Computed values

* EuCdGeSe₄ (Ama2): r2SCANh theoretical electronic band gap 1.10 eV [measured: band gap 2.25 eV]
* K2Mn(SO4)2·2H2O (P-1): vdW-DF-cx cell parameter a 6.542 angstrom, unit cell dimension b 7.308 angstrom, unit cell dimension c 10.707 angstrom, interaxial angle alpha 72.79 deg, unit-cell angle β 74.17 deg, unit-cell parameter γ 70.14 deg
* rhombohedral CsGeCl3 (R3m), on the r2SCAN+rVV10 structure: r2SCAN0 theoretical electronic band gap 3.28 eV
* Zn₂MoO₄(SeO₃) (P2₁): r2SCAN+rVV10 E_form -1.65 eV per atom